Crystal & Symmetry & Case & Theory & Remark & Result & experiment \\
\hline
PbNbO₃ & #87 & - & PBE & - & density of states within about 0.4 eV of the Fermi energy 0.283 states/eV per atom & - \\
TiSn₃S₈ & #166 & - & LDA & - & single-crystal elastic constant C13 24.50 GPa; single-crystal elastic constant C33 100.8 GPa; single-crystal elastic constant C44 28.19 GPa; νH 0.244; speed of sound (longitudinal, polycrystalline) 4.458 km/s; aggregate shear-wave velocity VS 2.593 km/s & - \\
ordered ReS₁.₅Se₀.₅ & - & 2D slab & LDA & doubtful & vacuum work function 4.9 eV & - \\
KLaAu₄O₈ & #82 & - & HSE06@PBE & - & calculated direct gap Eg,dir 3.260 eV & - \\
Ru4Sn3Si & R3 & - & PET-OMat-S (machine-learned potential) & - & mean atomic volume 17 Å³/atom & - \\
CoNi & #194 & - & r2SCAN & - & magnetic moment per atom 1.2 Bohr magnetons per atom & CoNi (alloy, Fm-3m): saturation moment per atom = 1.235 μB (magnetic induction) \\
MgZn₂O₃ & #36 & +1.5% equibiaxial strain in (001) & PBEsol & - & energy difference ΔE with respect to the unstrained lattice 3.150 meV/atom; mean in-plane normal stress in the tension-positive convention 2.896 GPa & - \\
IrMoO₅ & #38 & +3.6% equibiaxial strain in (001) & r2SCAN & - & maximum first-shell bond length around oxygen 2.068 Å; strain component in the direction normal to (001) -1.385 % & - \\
AlB2N3 & P63/mmc & - & GLLB-SC & - & electron band mass 0.99 m_e & - \\
In3AsSb2 & P3m1 & - & PBE & - & ΔHf -0.1 eV per atom & - \\
HfPdTe2S2 & P2/m & - & r2SCAN & - & avg. NN distance at the Hf site (6 neighbors) 2.770 Å & - \\
ordered AlP₀.₇₅As₀.₂₅ & #160 & shear strain of +2.25% between the [11̄00] and [0001] directions & r²SCAN+D3(BJ) & - & calculated direct gap Eg,dir 2.494 eV & - \\
TaVSe₅ & #107 & 1.5 GPa & LDA & - & mean atomic volume 34 Å³/atom & - \\
TaNbMoC₃ & #44 & - & PET-OMat-S (machine-learned potential) & - & G_VRH 175.2 GPa; modulus of elasticity (Hill average) 440.2 GPa; νH 0.257; speed of sound (longitudinal, polycrystalline) 7.256 km/s; aggregate shear-wave velocity VS 4.152 km/s; ΘD (elastic) 616.6 K & - \\
ordered Na₀.₅Li₀.₅Se₀.₇₅S₀.₂₅ & #156 & - & PBEsol & doubtful: it includes the strain energy of another functional's geometry & ΔHf -0.8 eV per atom & - \\
Zr2TiVSi4 & Pmm2 & at 12 GPa & r2SCAN & - & mean atomic volume 15 Å³/atom & - \\